Calculated properties

Compound  Space group  System  Theory  Remark  Largest atomic spin magnetic moment [μB]  experiment
copper nitride (Cu₃N)  Pm3̄m, no. 221  Mo on the Cu site (Mo_{Cu}), sublattice concentration 1/24  HSE06  doubtful: differences from other cells or methods may come from unequal k-meshes, smearings or other settings  0.536  -
Ni₂MgO₄  Cmcm, no. 63  -  HSEsol  -  0.960  -
TiEuO₃Cl  -  thin film exposing the (100) face, ca. 9 Å thick  vdW-DF2  -  6.001  -
Al₄In₂P₅Sb  P3m1, no. 156  neutral interstitial Cu atom (Cuᵢ), 36-atom simulation cell  r²SCAN  -  0.085  -
PtVSe₄  C2/m, no. 12  -  BEEF-vdW  -  1.184  -
CoRuSrO₆  P312, no. 149  -  TASK  doubtful  1.322  -
NaFeSe2O8  C2/m  -  r²SCAN  -  4.069  -
Al₁₃Mn₄Si₄  I4̄m2, no. 119  -  r²SCAN  doubtful: the run may have ended in a false, metastable or unconverged electronic or spin state  0.697  -
PuNa₃O₄  Fmmm, no. 69  -  r²SCAN  -  3.432  -
V₃Ba₂O₉  P2₁, no. 4  -  SCAN  -  0.977  -
InRuO₄  P2/c, no. 13  (010) face, 11.4 Å thick layer  r²SCAN  not the ground state; doubtful: two programs disagree under PBEsol  1.649  -
MnSc₂Mg₂S₆  C2/m, no. 12  (110) face, 15.7 Å thick layer  HSE06  -  4.534  -
Cr₃NaO₈  C2/m, no. 12  -  GGA-PBEsol  -  2.144  -
HgCoC4N4S4  I-4  -  AM05+U  -  2.725  -
KTlTe2  I4/mcm  Pb substituting for Tl, 1 in 8  HSE06  -  0.105  -
ilmenite magnesium titanate  -  W on the Ti site (W_{Ti}), sublattice concentration 1/8  r²SCAN  doubtful: differences from other cells or methods may come from unequal k-meshes, smearings or other settings  0.748  -
M-type gadolinium tantalate  -  (010) face, 11.0 Å thick layer  r²SCAN  -  6.928  -
MnK₂I₅  I4mm, no. 107  (100) face, 12.5 Å thick layer  HSE06  -  4.372  -
FeSO₄F  C2/c, no. 15  -  MGGAC  not the ground state  4.319  ordered moment = 4.32 μB (for Fe, at 2 K, by neutron diffraction)
PbCdRb₂  Cmcm, no. 63  In on the Pb site (In_{Pb}), sublattice concentration 1/8  LDA  doubtful: the result may have an error that comes from the set-up or the analysis  0.000  -
europium(II) hydride (EuH₂)  Pnma, no. 62  (001) face, 3.5 Å thick layer  BEEF-vdW  -  6.636  -
Mn₂GeBr₆  C2/m, no. 12  -  rVV10  doubtful: it relaxed to a cell whose proportions differ from the given one's by over 8%  4.516  -
vanadium(III) oxyfluoride (VOF)  P4₁2₁2, no. 92  (001) face, 12.1 Å thick layer  r2SCAN+D3(BJ)  -  1.745  -
Al₃Ga₂InP₆  P3m1, no. 156  neutral missing In atom (V_{In}), 48-atom simulation cell  PBEsol+D3(BJ)  -  0.263  -